Calculated properties

At the HSE level, orthorhombic As2CsInSb2 (C2221) shows a calculated energy band gap of 1.52 eV.

According to rVV10, rhombohedral Ge2InTe4 (R-3m) has a mean atomic volume of 30.4 A^3/atom.

According to r2SCAN+rVV10, GeS2 (P42/nmc) has an ε_s of 7.1.

At the GGA-PBEsol level, CaTm5MgS8 (Immm) shows a modulus of rigidity of 53 GPa and a Young's modulus of 132 GPa.

According to r²SCAN, the (100) surface of Pb2Re2O9 (P-1) has a surface energy per unit area of 0.13 J/m2.

According to HSEsol, hexagonal Al3BS6 (P63) has a calculated minimum direct band gap of 4.01 eV, a ρ of 2.11 g cm⁻³ and an energy relative to the most stable decomposition products of 66 meV/atom.

At the r2SCAN+U level, orthorhombic LaMoO3 (Pnma) shows a ρ of 6.98 g cm⁻³.

At the r2SCAN+rVV10 level, rhombohedral NdOF (R-3m) shows a formation energy of -4.14 eV per atom. Experiment gives it a formation enthalpy of -1202 kJ/mol (powder, 298 K, oxide melt drop solution calorimetry).

At the r²SCAN level, the (110) surface of tetragonal F4OW (I4) shows a surface energy per unit area of 0.04 J/m2.

At the HSE level, trigonal As2I12Mg3 (P-3) shows a calculated minimum direct band gap of 3.32 eV, a calculated energy gap including spin-orbit interaction of 3.02 eV, a ρ of 4.02 g cm⁻³ and an energy relative to the most stable decomposition products of 2 meV/atom.

At the HSE level, B9C2N9 (R3m) shows a calculated energy band gap of 5.04 eV.

At the r2SCAN+rVV10 level, orthorhombic CdO3Pd (Cmcm) shows a formation energy of -0.86 eV per atom.

At the r2SCAN+rVV10 level, cubic AuRb (Fm-3m) shows a formation energy of -0.15 eV per atom.

According to Boltzmann equation in PET-MAD, on a structure that the potential relaxed and DFT didn't, trigonal As4In2Mg3 (P-3m1) (temperature: 300) has an orientationally averaged κ_ph at T = 300 K from the BTE with MLIP force constants of 1.33 W/m-K, a lattice thermal conductivity (LTC) along the highest-LTC direction, MLFF-based BTE, 300 K of 1.71 W/m-K, a lowest principal lattice thermal conductivity (LTC) at 300 K from a phonon BTE calculation with a machine learning potential (MLP) of 0.57 W/m-K, a lattice thermal conductivity anisotropy ratio κ_max/κ_min at 300 K (BTE, machine-learned potential) of 3.01, a MLIP-BTE average κ_lat at 300 K with no isotope scattering of 1.35 W/m-K and an average phonon linewidth-to-frequency ratio at 300 K from the Boltzmann transport equation with a machine-learned interatomic potential of 6.70 %.

According to r²SCAN, tetragonal Be2Te3Zn (I-4m2) has a compression modulus of 56 GPa.

At the HSE level, orthorhombic CoCuHO5V (P212121) shows a calculated energy band gap of 2.57 eV.

At the r2SCAN+rVV10 level, cubic CuS4Sn2 (Fd-3m) shows a compression modulus of 78 GPa.

According to r²SCAN, the (100) surface of W3Ge (Pm-3n) has a surface energy per unit area of 2.51 J/m2.

According to an optimally tuned hybrid (PBE-based, with a spin-orbit correction), tetragonal ordered Cd0.25Zn0.75Te (I-42m) has an excess of the minimum direct energy gap over E_g as predicted by the optimally tuned hybrid of 0.00 eV.

According to r2SCAN with independent particles and PBE0's gap, where absorption reaches 1 per μm, cubic Ac8BaGa8O48Sr7Ti8 (F-43m) (gap: own, wavelength: 266, thickness: 500) has an optical absorption edge taken at α = 1 μm⁻¹ of 5.76 eV.

According to HSE, orthorhombic Ga2S4Sr (Fddd) has a formation energy of -1.32 eV per atom.

At the r2SCAN+U, with HSE06's ε∞ level, rhombohedral BiFeO6PbTi (R3) shows a g_33,max of 103.6 mV m/N, a maximum thickness-mode coupling k_t² for longitudinal bulk acoustic waves of 39.9 %, a maximum thickness-shear mode (TSM) coupling k² of 58.4 % and a max. harvester FoM e31,f²/ε of 43.6 GPa.

At the optB88-vdW level, AlSbTeS2 (Cmc21) shows a formation energy of -0.57 eV per atom.

According to r2SCAN+U, triclinic CoNiO3 (P-1) has a net magnetization of 0.00 μB/atom.